Simulation summary

According to DFT-PBEsol, zinc metavanadate in C2 has a unit cell dimension a of 9.819 Å, a b of 3.603 Å and a cell parameter along the c axis of 6.737 Å.

At the DFT-PBE level, a substitutional cobalt impurity at the silicon site (site 4 of 6) in SiGe in Cm (Co doping level: 8.33%) shows a unit cell dimension a of 17.11 Å, a b of 3.975 Å, a cell parameter along the c axis of 7.898 Å, a mean distance between the dopant and its 4 nearest neighbours of 2.280 Å and a lattice volume change on a per-atom basis of -1.285 %.

According to DFT (LDA), a (112̄0) slab of hexagonal tungsten mononitride in P6̄m2 (film thickness 7.2 Å) (remark: doubtful: it includes the strain energy of another functional's geometry) has a surface energy per unit area of 2.43 J/m^2.

According to rev-vdW-DF2, a substitutional iodine impurity at the selenium site in ZrTiS₃Se in P3m1 (substitution level 1/4) has a substitutional energy of -0.18 eV.

At the DFT-PBEsol level, Ga₄AlP₂As₃ in Cm shows a volume per atom of 21.7 Å³ per atom.

At the DFT-PBE level, a (110) slab of BaFe₂S₃ (barium iron sulfide) in Cmcm (film thickness 13.6 Å) (remark: doubtful) shows an average distance from each atom to its closest neighbor of 2.332 Å, a z_max − z_min of the slab's atomic positions of 12.29 Å and a shortest interatomic contact of 2.146 Å.

According to DFT-PBE, a neutral antimony vacancy (next to 2 Ga and 2 In) in InGa₃Sb₃As in Amm2 (simulation box of 32 atoms) (remark: doubtful: the moment doesn't fit the electron count, so bands are partly filled on this k-mesh) has a total magnetization of the cell of 0.704 Bohr magnetons and a largest on-site spin moment of 0.042 Bohr magnetons.

At the DFT (r2SCAN) level, a substitutional gallium impurity at the silicon site (next to 1 Si) in Ba₅Si₃ (barium silicide) in P4/ncc (substitution level 1/12) shows a near-Fermi-level density of states (DOS, window half-width ≈ 0.4 eV) of 0.551 states/eV per atom.

At the DFT-PBE level, a substitutional zinc impurity at the copper site in copper silver sulfide in Cmcm (Zn doping level: 12.5%) shows a unit cell dimension a of 3.936 Å, a b of 6.912 Å, a cell parameter along the c axis of 8.715 Å, a mean distance between the dopant and its 3 nearest neighbours of 2.321 Å and a lattice volume change on a per-atom basis of 3.010 %.

At the DFT (LDA) level, a (112̄0) slab of InAlPAs in R3m (film thickness 10.1 Å) shows an ionisation energy of 5.38 eV.

At the SCAN level, a (110) slab of zincblende aluminum monophosphide (film thickness 7.7 Å) (remark: doubtful: it includes the strain energy of another functional's geometry) shows a surface energy per unit area of 1.06 J/m^2.

According to DFT-PBEsol, La substituting for Y in YB6 in Pm-3m (1 in 8) has a near-Fermi-level density of states (DOS, window half-width ≈ 0.4 eV) of 0.123 states/eV per atom.

According to DFT (r2SCAN), wurtzite AlN in P63mc has a theoretical band gap of 4.94 eV. Experimentally, AlN (P63mc) has a band gap of 6.0 eV (hexagonal).

At the DFT-PBE level, a (001) slab of calcium wolframate in I4₁/a (film thickness 5.8 Å) shows an ionisation energy of 7.53 eV.

At the DFT-PBEsol level, CdZnTe₂ (cadmium zinc telluride) in P3m1 shows a unit cell dimension a of 4.419 Å, a cell parameter along the c axis of 7.320 Å, a theoretical density of 5.807 g/cm3, an average distance from each atom to its closest neighbor of 2.678 Å and an average bond length from Zn to its 4 closest atoms of 2.665 Å.

At the DFT-PBEsol level, Si substituting for C (next to 2 Mo and 4 W) in WMoC in I-4m2 (1 in 10) shows a substitutional energy of 3.77 eV.

According to DFT-PBE, a substitutional germanium impurity at the gallium site in GaAl₃O₆ (gallium aluminum oxide) in R3̄ (substitution level 1/4) has a total magnetization of the cell of 0.966 Bohr magnetons and a largest on-site spin moment of 0.332 Bohr magnetons.

At the rev-vdW-DF2 level, a sheet of PbSi3C3Sn in R3m (1 layer) (remark: doubtful) shows an E_vac − E_F of 4.80 eV.

According to DFT-PBE, Cd₃HgZn₄Se₈ (cadmium mercury zinc selenide) in R3m has a hole conductivity effective mass (directional harmonic mean) of 0.123 m₀, a G_VRH of 19.26 GPa, a Young's modulus E in the Hill approximation of 51.07 GPa, an elastic modulus C11 of 76.42 GPa, an elastic modulus C12 of 34.12 GPa and an elastic modulus C13 of 32.08 GPa.

At the PBE+D3(BJ) level, a substitutional iron impurity at the molybdenum site in 2H-moly disulfide in P6₃/mmc (+2.4% (0001) epitaxial strain, dopant fraction 1/8) shows a total magnetization of the cell of 2.006 Bohr magnetons and a largest on-site spin moment of 1.835 Bohr magnetons.

According to PBEsol+D3, Sn₂SiGeO₈ in Pm has a m_e* of 0.20 m₀.

At the DFT-PBE level, zinc metatitanate in Pna2₁ shows a unit cell dimension a of 5.347 Å, a b of 5.088 Å, a cell parameter along the c axis of 7.673 Å, a theoretical density of 5.131 g/cm3, an average distance from each atom to its closest neighbor of 1.895 Å and a shortest interatomic contact of 1.829 Å. Experimentally, ZnTiO3 (R-3) has a density of 5.16 g/cm³.

According to EAM (force field), the (100) surface of PtCuAl4 in I422 (12.1 Å film) has a surface energy per unit area of 1.25 J/m^2.

At the SevenNet-0 (machine-learned potential) level, the Ni-Au-Sn compound Ni₂AuSn in Fm3̄m shows an elastic modulus C11 of 155.0 GPa, an elastic modulus C12 of 161.4 GPa and an elastic modulus C44 of 33.75 GPa.

At the PET-OMAD-S+D3(BJ) (machine-learned potential) level, TiGe₂O₆ in C2 shows a volume per atom of 14.3 Å³ per atom.

According to RPBE, α-potassium acid fluoride in I4/mcm has a volume per atom of 15.5 Å³ per atom. In experiments on KHF2 (I4/mcm), the volume is 13.68 Å³/atom (diffraction).

According to DFT (r2SCAN), a (001) slab of S phase (MgCuAl₂) (film thickness 10.6 Å) has an E_vac − E_F of 4.25 eV.

According to SevenNet-l3i5 (machine-learned potential), the (100) surface of TiO2(B) in C2/m (5.8 Å film) (remark: doubtful: a label or description may not fit the structure that was computed) has a surface energy per unit area of 1.25 J/m^2. In the lab, TiO2 (rutile, P42/mnm) shows a mean surface energy of 2.2 J/m² (anhydrous surface).

According to DFT-PBE, HfTaNb₄N₆ (hafnium tantalum niobium nitride) in Amm2 has a near-Fermi-level density of states (DOS, window half-width ≈ 0.4 eV) of 0.276 states/eV per atom.

At the DFT (r2SCAN) level, La substituting for Sr in Sr2ZrTiO6 in I4/m (25% La) shows a theoretical widest gap in the density of states around E_F of 3.511 eV and a theoretical HOMO-LUMO gap of 0.000 eV.

According to DFT (r2SCAN), Pd substituting for Ag in MgAg2Al in Fm-3m (1 in 16) (remark: doubtful: it includes the strain energy of another functional's geometry) has a substitutional energy of -1.56 eV.

At the DFT-PBEsol level, a (010) slab of lead zirconate titanate 50/50 in Amm2 (film thickness 16.0 Å) shows a conduction band minimum below the vacuum level of 3.10 eV.